DFT results

TASK run on trigonal B₆NP₄As (P3m1), under 2.5 GPa finished: calculated minimum vertical band gap = 0.572 eV
DFT (PBEsol) run on monoclinic FePt₅ (C2/m) (remark: doubtful: the run may have ended in a false, metastable or unconverged electronic or spin state) finished: Fe-site bond length averaged over the 12 nearest neighbours = 2.679 Å
vdW-DF run on cubic IrRu₇ (Fm-3m), +2.25% [110]/[001] shear strain finished: density of states N(E) averaged over approximately EF ± 0.2 eV = 1.025 states/eV per atom
WC run on AuAgPd2In (R3m) (remark: doubtful: it includes the strain energy of another functional's geometry) finished: formation energy per atom = -0.07 eV per atom
PET-OMat-S (machine-learned potential) run on rhombohedral CoCu (R-3m), under 10 GPa finished: average volume per atom = 10.7 Å³ per atom
DFT (r2SCAN) run on monoclinic Ta₂NbW₈ (C2/m) finished: average volume per atom = 16.4 Å³ per atom
DD-r²SCANH run on alpha-quartz SiO2 (P3221) finished: calculated minimum vertical band gap = 10.68 eV [measured: SiO2 (P42/mnm): optical gap 8.75 eV (single crystal, 290 K, optical absorption threshold)]
r²SCANh run on orthorhombic bismuth orthoniobate (Cmc2₁) finished: calculated band gap Eg = 3.46 eV [measured: BiNbO4 (phase not stated): band gap 3.5 eV]
optB88-vdW run on orthorhombic In₅P₂Sb₃ (Immm), +3.38% [100]/[001] shear strain finished: density of states N(E) averaged over approximately EF ± 0.2 eV = 0.554 states/eV per atom
EV93 run on trigonal Ca₃Mg₂Cu₂P₄ (P-3m1) finished: hole conductivity effective mass (directional harmonic mean) = 0.231 mₑ, median photon energy hν for optical transitions = 3.724 eV
r²SCAN+SOC run on hexagonal V₂GaSi (P6₃/mmc) finished: formation energy per atom = -0.01 eV per atom
TASK run on hexagonal strontium monoxide (P6₃/mmc), +2% biaxial strain parallel to (11-20), zero out-of-plane strain finished: reflectance at 589 nm = 7.822 %, optical constant n at 589 nm = 1.776, extinction coefficient at 589 nm = 0.000, optical constant n at 193 nm = 2.176, extinction coefficient at 193 nm = 0.251 [measured: unstrained SrO (Fm-3m): refractive index 1.87 (at 589.3 nm, 293 K)]
HSE06+D3 run on monoclinic C₇H₈As₂O₂ (Cc) finished: calculated minimum vertical band gap = 1.575 eV
SevenNet-l3i5 (machine-learned potential) run on rhombohedral CsInI₃ (R-3) finished: elastic constant C44 = 5.08 GPa, Poisson's ratio (Voigt–Reuss–Hill average) = 0.316, speed of sound (longitudinal, polycrystalline) = 1.814 km s⁻¹, transverse wave speed cT in a polycrystalline solid = 0.942 km s⁻¹, Debye temperature derived from elastic moduli = 85.64 K
PET-OMat-S (machine-learned potential) run on tetragonal TiNb₂Cd (P4₂/mmc) finished: average volume per atom = 18.5 Å³ per atom
HSE06+D3 run on monoclinic LiH₃O₂ (C2/m), (001)-plane biaxial strain: +1.5% finished: calculated band gap Eg = 6.78 eV
WC run on tetragonal AuGaCl₄ (I-4) finished: minimum optical phonon frequency ω_min at the Γ point (imaginary modes negative) = -30.87 1/cm
MACE-MPA-0 (machine-learned potential) run on tetragonal Pb₄CdS₃Se₂ (I4/mmm) (remark: without LO-TO splitting) finished: highest-frequency Γ mode without LO–TO splitting = 282 1/cm
DFT-LDA run on monoclinic Ge₂H₁₂B₂N₂ (P2₁/c) finished: calculated band gap Eg = 3.82 eV
SevenNet-l3i5 (machine-learned potential) run on rhombohedral Sr₂PtNiO₆ (R-3), (11-20)-plane biaxial strain: -1% finished: E_strain = 1.141 meV atom⁻¹, average in-plane normal stress (+ tensile, − compressive) = -1.449 GPa
DFT-LDA run on VZnGa2 (I-4m2), +1.2% uniaxial strain along [001] finished: calculated band gap Eg = 0.00 eV
PET-MAD-S 1.6 (machine-learned potential) run on Pb2Ge3Se5 (R-3m) finished: bulk elastic modulus = 55 GPa
HSE12s run on rhombohedral calcium zirconium trioxide (R-3c), at the lattice parameters of SrZrO₃ finished: calculated minimum vertical band gap = 5.595 eV
GLLB-SC run on triclinic Cd₂HgSnTe₄ (P1) finished: hole conductivity effective mass (directional harmonic mean) = 0.406 mₑ